Simulation summary

When V5Al2C3 (space group R-3m) is calculated with DFT-PBEsol, the heat of formation is -0.59 eV/atom.
When Pd3Si4 (space group C2/m) (+1% biaxial strain in the (001) plane) is calculated with PET-OMat-S (machine-learned potential), the strain energy is 1.658 meV atom⁻¹ and the average in-plane stress (tensile positive) is 1.675 GPa.
When Mg3CdHf4Pt6 (space group Pm) is calculated with hybrid DFT (HSE06), the calculated E_gap is 0.00 eV.
We ran hybrid DFT (HSE06) on tetragonal NiPdSi (space group P4/nmm) and found that its lowest optical phonon frequency at Γ (imaginary shown as negative) is 127.1 cm^-1.
We ran DFT-PBEsol on tetragonal In2Sc6BN (space group P4/mmm) and found that its heat of formation is -0.84 eV/atom.
When C4H5N3O2 (space group P1) is calculated with HSE06+D3, the mean atomic volume is 9.6 Å³ per atom. When it is measured, the volume is 9.69 Å³/atom (105 K, diffraction).
When tetragonal AmOCl (space group P4/nmm) ([110] axis strained uniaxially by +1.5%) is calculated with AM05+U, the max. atomic spin moment m_s is 6.115 Bohr magnetons.
We ran MACE-MPA-0 (machine-learned potential) on cubic InAuNi2 (space group F-43m) and found that its elastic stiffness coefficient c11 is 117.4 GPa, its elastic stiffness coefficient c12 is 143.6 GPa and its elastic stiffness coefficient c44 is 45.41 GPa.